Simulation summary

- lanthanum gallium germanate [P321, #150]: r²SCAN (remark: without LO-TO splitting) highest zone-center phonon frequency 772 cm-1
- BZT (barium zinc tantalum oxide): r2SCANh (remark: without LO-TO splitting) highest zone-center phonon frequency 826 cm-1; vs experiment: highest zone-centre phonon = 806 cm⁻¹ (polycrystal, Raman)
- Sr3Ga4O9 [P-1, #2]: r2SCAN0 (remark: without LO-TO splitting) highest zone-center phonon frequency 790 cm-1
- K6PbSe4 [P6_3mc, #186]: r2SCAN+rVV10 (remark: without LO-TO splitting) highest zone-center phonon frequency 165 cm-1
- La4Ga2O9 [P2_1/c, #14]: r2SCANh (remark: without LO-TO splitting) highest zone-center phonon frequency 782 cm-1
- Ba8In8O19 [Cm, #8]: PBE0 (remark: without LO-TO splitting) highest zone-center phonon frequency 654 cm-1
- Fe5(PO4)4 [P-1, #2]: r2SCAN+U (remark: without LO-TO splitting) highest zone-center phonon frequency 1222 cm-1
- silicon monoselenide [Cmc2_1, #36]: r2SCANh (remark: without LO-TO splitting) highest zone-center phonon frequency 530 cm-1